{"formula": "CdHg3S2Te2", "sg": "R3m", "xc": "LDA", "wavenumber of the lowest-lying optical phonon at the Brillouin zone centre (negative if imaginary) [1/cm]": 18.13}
{"formula": "B2NP", "sg": "P3m1", "xc": "LDA", "elastic stiffness c44 [GPa]": 173.9, "Poisson's ratio νH in the Hill approximation": 0.159, "theoretical Vickers hardness (Hv, empirical model) [GPa]": 30.60, "longitudinal wave velocity of the polycrystalline aggregate [km/s]": 12.43, "vt (polycrystal) [km/s]": 7.915, "elastic-constant Debye temperature TD [K]": 1267}
{"formula": "Cu3O", "sg": "P-31m", "case": "pressure: 3 GPa", "xc": "r2SCAN", "lattice parameter along the a axis [angstrom]": 4.695, "c-axis lattice parameter [angstrom]": 4.410, "calculated density [g/cc]": 8.152, "nearest-neighbor distance averaged over all atoms [angstrom]": 2.046, "distance from oxygen to the closest atom in its first coordination shell [angstrom]": 2.046, "d_max from O to its first coordination shell [angstrom]": 2.046}
{"formula": "Mg6ZnSn", "sg": "Amm2", "xc": "HISS", "theoretical electronic band gap [eV]": 0.00}
{"formula": "In2Al5P4As3", "sg": "R3m", "xc": "MACE-MPA-0 (machine-learned potential)", "remark": "without LO-TO splitting", "highest phonon wavenumber at q = 0 (without LO–TO splitting) [1/cm]": 417}
{"formula": "SrTiN2", "sg": "P4/nmm", "xc": "r2SCAN", "calculated density [g/cc]": 4.663, "nearest-neighbor distance averaged over all atoms [angstrom]": 2.081, "lattice parameter along the a axis [angstrom]": 3.884, "c-axis lattice parameter [angstrom]": 7.720, "mean radius of the first coordination shell around the strontium site [angstrom]": 2.610, "lab value": "a = 3.882, c = 7.701 Å (powder, diffraction)"}
{"formula": "CdHg4Zn3Te8", "sg": "P3m1", "xc": "Stillinger-Weber (force field)", "bulk modulus K [GPa]": 47}
{"formula": "Sr2MgAu", "sg": "Amm2", "xc": "WC", "DOS within ~0.2 eV of EF [states/eV per atom]": 0.623, "average band velocity magnitude at EF [10⁵ m/s]": 4.387}
{"formula": "FeCo4Ge3", "sg": "P4/mmm", "xc": "HSE12s", "magnetization M [μ_B/atom]": 1.41}
{"formula": "Na3IF2", "sg": "P-3m1", "xc": "r²SCAN+rVV10", "remark": "doubtful", "hole effective mass (harmonic mean over directions) [mₑ]": 0.539}
{"formula": "Ta4Ni3", "sg": "P6/mmm", "xc": "HSE06", "DOS within ~0.2 eV of EF [states/eV per atom]": 0.660}
{"formula": "SrZn2PtGe", "sg": "I4mm", "xc": "LDA", "formation energy per atom [eV per atom]": -0.58}
{"formula": "Ba2LaS3", "sg": "P-3m1", "xc": "PET-OMat-S (machine-learned potential)", "Voigt–Reuss–Hill shear modulus [GPa]": 28.92, "Young's modulus (Voigt–Reuss–Hill average) [GPa]": 73.21, "elastic stiffness c11 [GPa]": 88.33, "elastic stiffness c12 [GPa]": 27.14, "elastic stiffness c13 [GPa]": 39.26, "elastic stiffness c33 [GPa]": 80.84}
{"formula": "VMo3Cu4Al4", "sg": "I4mm", "case": "pressure: 16 GPa", "xc": "HSE06", "theoretical electronic band gap [eV]": 0.00}
{"formula": "Hf2VS3Te3", "sg": "P3m1", "case": "constrained to the Hf2NbS3Te3 lattice", "xc": "LDA", "magnetization M [μ_B/atom]": 0.13}
{"formula": "Mo2Si3C5", "sg": "R3m", "case": "-1.5% uniaxial strain parallel to [0001]", "xc": "PBEsol", "remark": "without LO-TO splitting", "highest phonon wavenumber at q = 0 (without LO–TO splitting) [1/cm]": 808}
{"formula": "Cd2Sn2P3Sb", "sg": "C2", "xc": "PBEsol", "elastic-constant Debye temperature TD [K]": 247.2}
{"formula": "TaCo2P2", "sg": "P-3m1", "xc": "AM05", "average volume per atom [Å3/atom]": 12.8}
{"formula": "In2GaN2As", "sg": "P3m1", "xc": "LDA", "wavenumber of the lowest-lying optical phonon at the Brillouin zone centre (negative if imaginary) [1/cm]": 56.66}
{"formula": "MgLa2TiO6", "sg": "C2/m", "xc": "r²SCAN+D3(BJ)-ATM", "remark": "without LO-TO splitting", "highest phonon wavenumber at q = 0 (without LO–TO splitting) [1/cm]": 734, "lab value": "MgLa2TiO6 (P21/c): highest zone-centre phonon 722.2 cm⁻¹ (powder, Raman)"}
{"formula": "ScNi4In", "sg": "F-43m", "xc": "N12", "average volume per atom [Å3/atom]": 13.2}
{"formula": "Cd3HgS2Te2", "sg": "P3m1", "case": "+1% uniaxial strain parallel to [0001]", "xc": "WC", "theoretical electronic band gap [eV]": 0.00}
{"formula": "BaGeAs2O8", "sg": "C2/m", "case": "-3% biaxial strain in the (001) plane", "xc": "PET-MAD-S 1.6 (machine-learned potential)", "strain energy per atom [meV/atom]": 16.04, "mean in-plane stress σ∥ (positive = tensile) [GPa]": -6.330}
{"formula": "LaAgSb", "sg": "P-6m2", "xc": "PBEsol", "theoretical electronic band gap [eV]": 0.00}